Calculated properties

crystal; symmetry; method; remark; result; experimental value
FeLi2F4; C2; r²SCAN+U; the magnetic order is undecided; "largest atomic moment 3.47 μB; magnetisation 0.62 T"; -
Al2NiMn; I4/mmm; DFT (r2SCAN); -; "largest atomic moment 3.02 μB; magnetisation 0.00 T; size of the spin polarisation at Fermi level 0.0 %; lead of parallel spins over the best other order -125 meV per magnetic atom"; Ni0.5Mn0.5Al (alloy, Pm-3m): saturation moment per atom 0.385 μB (4 K, vibrating sample magnetometry)
MnNaPO4; R-3; r²SCAN+U; -; "largest atomic moment 4.21 μB; magnetisation 0.00 T; lead of parallel spins over the best other order -79 meV per magnetic atom"; -
FeMnAs; Pnma; DFT (r2SCAN); -; "largest atomic moment 3.88 μB; magnetisation 0.51 T; size of the spin polarisation at Fermi level 5 %; lead of parallel spins over the best other order -27 meV per magnetic atom"; FeMnAs (Cu2Sb type, P4/nmm): ordered moment 3.6 μB (for Mn, M(II) site, mainly Mn)
C14 Cr2Hf; -; DFT (r2SCAN); -; "largest atomic moment 2.07 μB; magnetisation 0.03 T; size of the spin polarisation at Fermi level 11 %; lead of parallel spins over the best other order -18 meV per magnetic atom"; -
Mn3InB; Pm-3m; DFT (r2SCAN); -; "largest atomic moment 3.17 μB; magnetisation 1.64 T; size of the spin polarisation at Fermi level 24 %; lead of parallel spins over the best other order 64 meV per magnetic atom"; -
FeCo2Sb; Fm-3m; DFT (r2SCAN); -; "largest atomic moment 3.17 μB; magnetisation 1.37 T; size of the spin polarisation at Fermi level 80 %; lead of parallel spins over the best other order 68 meV per magnetic atom"; -
Ga4Co4Ca3; I-43m; DFT (r2SCAN); -; "largest atomic moment 1.37 μB; magnetisation 0.00 T; size of the spin polarisation at Fermi level 0.0 %; lead of parallel spins over the best other order -57 meV per magnetic atom"; -
FeAs2O6; P-31m; r²SCAN+U; -; "largest atomic moment 3.55 μB; magnetisation 0.00 T; lead of parallel spins over the best other order -4 meV per magnetic atom"; -
K2CuF4; Cmce; DFT (r2SCAN); the magnetic order is undecided; "largest atomic moment 0.76 μB; magnetisation 0.11 T; lead of parallel spins over the best other order 0.0 meV per magnetic atom"; -
MoAgBa2O6; P4/mnc; r²SCAN+U; the magnetic order is undecided; "largest atomic moment 0.30 μB; magnetisation 0.00 T; size of the spin polarisation at Fermi level 0.0 %; lead of parallel spins over the best other order -3 meV per magnetic atom"; -
Fe4Zr4Si7; I4/mmm; DFT (r2SCAN); -; "largest atomic moment 1.65 μB; size of the spin polarisation at Fermi level 0.0 %"; -